At the PBE level, vanadium(III) oxide (V2O3) [Pnma, #62] (lattice parameters set to Ti2O3 values) shows a DOS within ~0.4 eV of E_F of 0.716 states/eV per atom, a spin polarization near E_F of 66.71 % and a highest spin moment of any atom of 1.703 μB. Measurements on unstrained V2O3 (monoclinic, C2/c) find an ordered moment of 1.2 μB (for V, low-temperature insulating phase). At the PBE level, Y3LuO6 [R3, #146] shows a lattice parameter a of 5.760 Å, a lattice parameter c of 15.09 Å, a crystallographic density D_x of 6.176 g/cm³, a ⟨d_NN⟩ of 2.220 Å, a shortest Y–neighbor distance in the first coordination shell of 2.233 Å and a distance from yttrium to the furthest atom in its first coordination sphere of 2.368 Å. According to r2SCAN, Hf3GeO8 [Cmmm, #65] (remark: doubtful) has a harmonic mean of the directional hole effective masses of 0.864 mₑ. According to r²SCAN+rVV10, ordered In0.75Ga0.25N [P-43m, #215] has a compression modulus of 161 GPa. According to PBEsol, TiNbAl2 [Amm2] has an enthalpy of formation of -0.36 eV atom⁻¹. At the rVV10 level, Cd3NiO4 [I4mm, #107] shows a volume per atom of 12.9 Å³/atom. According to PBEsol, beta-chromium(III) phosphate ((001) plane strained biaxially by +1.5%) (remark: not the ground state) has a volume per atom of 10.4 Å³/atom. Measurements on unstrained CrPO4 (Imma) find a volume of 11.74 Å³/atom (diffraction). According to PBEsol, Fe2AlO4 spinel [Fd-3m] has a lattice parameter a of 8.288 Å, a crystallographic density D_x of 4.729 g/cm³, a ⟨d_NN⟩ of 1.875 Å, a shortest Fe–neighbor distance in the first coordination shell of 2.070 Å and a distance from iron to the furthest atom in its first coordination sphere of 2.070 Å. Experimentally, Fe2AlO4 (Fd-3m) has a = 8.31 Å (powder XRD). According to PET-OMat-S (machine-learned potential), CuAu-ordered Ga0.5Al0.5N ((110) plane strained biaxially by +1.5%) has a strain energy of 4.271 meV per atom and a mean in-plane stress σ_∥ (positive = tensile) of 3.969 GPa. At the PET-MAD-S 1.6 (machine-learned potential) level, Ag2AlInTe4 [I-4, #82] ((001) plane strained biaxially by -1.6%) shows a volume per atom of 32.0 Å³/atom. According to SevenNet-l3i5 (machine-learned potential), EuMg2Bi2 [P-3m1, #164] has an enthalpy of formation of -0.56 eV atom⁻¹. At the r²SCAN+rVV10 level, NbMoN2 [P-6m2, #187] (P = 5 GPa) shows a DOS within ~0.2 eV of E_F of 0.426 states/eV per atom and an average Fermi velocity of 5.051 10⁵ m/s.